Li3UO4 (I4/mmm) by r²SCAN+U → energy to give off O2 9.17 eV per molecule, mass that the first step gives off as O2 2.0 %
WSb2O6 (P-1, #2), (0 1 0) surface by DFT (r2SCAN) → surface energy 0.49 J/m²
LiMo2O4 (Imma, #74), neutral V_Mo defect, μ_Mo at the Mo-rich limit by r²SCAN+U → formation energy 2.21 eV
Sc8OsPt2 (C2/m, #12) by DFT (r2SCAN) → formation energy -0.71 eV per atom
Ca3HfSi2O9 (P21/c, #14) by DFT (r2SCAN) → volume 13.0 Å³ per atom; vs experiment: volume 12.97 Å³/atom (diffraction)
KBaRhH6 (F-43m) by DFT (r2SCAN) → magnetic moment 0.00 μB per atom
Li7Ti11O24 (C2/m, #12) by DFT (r2SCAN) → magnetic moment 0.00 μB per atom
CuZn2InSe4 (I-42m), (101) surface by DFT (r2SCAN) → surface energy 0.49 J/m²